Calculated properties

Ag2Cu2Al (R3m), +1.2% uniaxial strain along [0001] | PBE (remark: doubtful: the k-mesh, or the interpolation on it, may be too coarse) | N(E) within ~0.2 eV of E<sub>F</sub>: 0.286 states/eV per atom
Ga4AlN5 (I-4) | MACE-MPA-0 (machine-learned potential) | K<sub>0</sub>: 157 GPa
W (tungsten) | PBE | cell volume per atom: 16.0 Å³/atom; vs experiment: volume 15.85 Å³/atom (298 K, diffraction)
delta′-dititanium nitride | r2SCAN+rVV10 | N(E) within ~0.2 eV of E<sub>F</sub>: 0.431 states/eV per atom